Computed values

At the HSE06 hybrid DFT level, rhombohedral In3Al2P3As2 (R3m, #160) (ε_biax = -3.6% in the (0001) plane) shows a calculated band gap of 1.32 eV.
At the GGA-PBEsol level, monoclinic CsTlIn2ICl3 (Cm, #8) shows a mean electron effective mass of 0.71 electron masses.
At the optB88-vdW level, cubic Cu7Cd (Fm-3m, #225) (at p = 20 GPa) shows a volume of 11.6 Å³ per atom.
According to r2SCAN meta-GGA, RuP (Pnma) (at 8 GPa) has a density of states within about 0.2 eV of the Fermi level of 0.497 states/eV per atom.
According to rVV10, trigonal NbWZr2S8 (P3m1, #156) has a volume of 21.1 Å³ per atom.
At the EAM (force field) level, cubic Mg2Cu (Fm-3m, #225) (using the Mg2Ni cell parameters) (remark: without LO-TO splitting) shows a highest zone-center phonon frequency of 237 cm⁻¹.
According to BLYP+U, monoclinic Mg2Cr2O7 (C2/m, #12) (↑↑↓ spin order) has a largest spin moment on one atom of 1.405 μB and an energy relative to the parallel start of 2.483 meV per Cr atom.
According to rVV10, tetragonal Cu3AsTe4 (I-42m, #121) (+3% [110]/[001] shear strain) has a density of states within about 0.2 eV of the Fermi level of 0.398 states/eV per atom.
According to GGA-PBEsol, LaLuAl2O6 (R32) has a volume of 10.5 Å³ per atom.
At the DFT-LDA level, TiSeS4 (P2/m) (-3.6% biaxial strain in the (100) plane) (remark: doubtful: it relaxed to a cell whose proportions differ from the given one's by over 8%) shows an energy relative to the unstrained cell of 27.75 meV/atom and a mean in-plane stress, positive in tension of -6.918 GPa.
At the GGA-PBEsol level, tetragonal FrLiHgSe2 (I-4m2, #119) shows an extinction coefficient at 193 nm of 2.038.
According to SevenNet-l3i5 (machine-learned potential), trigonal Nb3Co2NiSi3 (P3m1, #156) ([0001] axis strained by +2%, remaining dimensions unchanged) has an energy relative to the unstrained cell of 3.135 meV/atom and a uniaxial stress, positive in tension of 3.266 GPa.
At the MACE-MPA-0 (machine-learned potential) level, orthorhombic Ba6Zn2HgIn3 (Immm, #71) (+2.25% [010]/[100] shear strain) shows an energy relative to the unstrained cell of 1.210 meV/atom and a shear stress of 0.462 GPa.
At the GGA-PBEsol level, hexagonal Y3RhAgPdGa3 (P-6, #174) (uniaxial strain ∥ [11-20]: -1.5%) shows a density of states within about 0.2 eV of the Fermi level of 0.799 states/eV per atom, an energy relative to the unstrained cell of 0.873 meV/atom and a uniaxial stress, positive in tension of -1.106 GPa.
At the GGA-PBEsol level, trigonal AgAu2CuIn2 (P3m1, #156) shows a volume of 17.5 Å³ per atom.
In the lab, Ba2UZnO6 (Fm-3m) shows a highest zone-centre phonon of 762 cm⁻¹ (powder, Raman). According to GGA-PBEsol, cubic double perovskite Ba2UZnO6 (remark: without LO-TO splitting) has a highest zone-center phonon frequency of 739 cm⁻¹.
At the SCAN+rVV10 level, tetragonal AgAlSiTe4 (I-4, #82) shows a volume of 30.1 Å³ per atom.
According to rev-vdW-DF2, Ti4SnS10 (C2/m) has a formation energy of -1.25 eV per atom.
At the HSEsol level, Xe (Fmmm) (remark: doubtful: it includes the strain energy of another functional's geometry) shows an energy relative to the hcp structure of 3.78 meV/atom.
At the HSE06+D3(BJ) level, rhombohedral NbS2 (R-3m, #166) shows a volume of 18.4 Å³ per atom.
At the GGA-PBEsol level, monoclinic AlNbCN (C2/m, #12) shows a formation energy of -0.67 eV per atom.
According to GGA-PBEsol, orthorhombic Co3Zn2B2 (Cmmm, #65) (using the Co3Al2B2 cell parameters) has a calculated band gap of 0.00 eV.
According to r2SCAN+D3(BJ), rhombohedral Sc2S2Se (R-3m, #166) has a calculated band gap of 2.10 eV.
According to r2SCAN meta-GGA, tetragonal Hf2Ir2Co2GaAl (P-4m2, #115) has a density of states within about 0.2 eV of the Fermi level of 0.248 states/eV per atom, a spin polarisation near the Fermi level of 98.87 % and a largest spin moment on one atom of 1.249 μB.
At the r2SCAN meta-GGA level, tetragonal Cu2ZnZrSe4 (I-42m, #121) shows a density of 5.385 g/cm³, a mean distance to the nearest neighbour of 2.447 Å, a lattice constant a of 5.742 Å, a lattice constant c of 11.21 Å and a mean distance from the Zr site to its 4 nearest neighbours of 2.560 Å.
At the GGA-PBEsol level, MnAlSi (P4/nmm) shows a density of 4.460 g/cm³, a mean distance to the nearest neighbour of 2.428 Å, a lattice constant a of 3.788 Å, a lattice constant c of 5.709 Å and a mean distance from the Si site to its 9 nearest neighbours of 2.539 Å.
At the HSE06 hybrid DFT level, Cu2Au3Ge (Cmmm) (remark: doubtful: it relaxed to a cell whose proportions differ from the given one's by over 8%) shows a density of states within about 0.2 eV of the Fermi level of 0.231 states/eV per atom.
According to HSE06+D3, rhombohedral Bi3SbS2Te4 (R3m, #160) (-3.6% biaxial strain parallel to (0001), zero out-of-plane strain) (remark: doubtful: two programs disagree under rev-vdW-DF2) has an energy relative to the unstrained cell of 26.96 meV/atom.
According to optB88-vdW, Sr3Al2SnGe (Imm2) has a calculated band gap of 0.00 eV.
According to r2SCAN-L, monoclinic CoSb3Se3S5 (Cm, #8) (remark: doubtful: it includes the strain energy of another functional's geometry) has a formation energy of -0.22 eV per atom.
At the DFT-LDA level, tetragonal VCoGe2 (P4/nmm, #129) shows a density of states within about 0.2 eV of the Fermi level of 0.799 states/eV per atom.
According to HSE06 hybrid DFT, monoclinic Nb2CoAl4 (Cm, #8) (alternating spin-up and spin-down (110) planes) (remark: doubtful: it includes the strain energy of another functional's geometry) has an energy relative to the ferromagnetic start of -46.82 meV per Co atom.